Simulation summary

Ga3AlN3P [R3m], -1% biaxial strain in the (0001) plane by PBEsol => volume 12.9 Å³ per atom
ordered CuAsSe0.5S0.5 [Pc], constrained to the Au2As2SeS lattice by LDA => theoretical band gap 0.00 eV
naphthalene (C10H8), external pressure of 0.5 GPa by r²SCAN+D3(BJ) => volume 8.8 Å³ per atom [experiment: C10H8 (P21/c) at ambient pressure: volume 10.22 Å³/atom (173 K, diffraction)]
Cd3PCl3 [Pm] by r²SCAN+D4 => theoretical smallest direct gap 1.666 eV
ordered NiGe0.5Si0.5 [P21] by MACE-MPA-0 (machine-learned potential) => lowest optical phonon at the zone centre (negative if imaginary) 112.9 cm⁻¹
C6H8Cl6Cu2N4 [P-1], -2.4% biaxial strain in the (001) plane by optB88-vdW (remark: not the ground state) => net moment 0.08 μB per atom
HfTiCu [P4/nmm], (110) biaxial strain, ε = -1.5% by PET-MAD-S 1.6 (machine-learned potential) => volume 16.5 Å³ per atom
CaGa4O7 [C2/c] by GLLB-SC (remark: doubtful) => hole mass (harmonic mean over directions) 2.074 m_e
CdClI [P21/m], [001] axis strained uniaxially by +2.4% by GLLB-SC (remark: doubtful) => hole mass (harmonic mean over directions) 0.750 m_e
KU2S6 [Immm] by r2SCAN (remark: doubtful: this method may have relaxed the cell to another structure than the given one) => volume 25.1 Å³ per atom
TiCu2Al5 [I4/mmm] by HSE06 => energy of formation -0.31 eV per atom
Sc2Si2O7 [P21/c] by mBJ => theoretical smallest direct gap 5.997 eV